First-principles data

Formula & Symmetry & experiment & Theory & Result \\
\hline
ordered Ga0.5Al0.5N & P3m1, No. 156 & Ga0.5Al0.5N (alloy, P63mc): electronic permittivity = 4.4 (film, in the basal plane, infrared ellipsometry) & PBEsol & min. optical phonon freq. at Γ (imag. as negative) 181.2 cm⁻¹; mean high-frequency relative permittivity 5.129; mean long-wavelength refractive index 2.265; birefringence Δn (n_e − n_o) 0.038 \\
InCu2GaO4 & P-3m1, No. 164 & - & PBEsol & min. optical phonon freq. at Γ (imag. as negative) 41.25 cm⁻¹ \\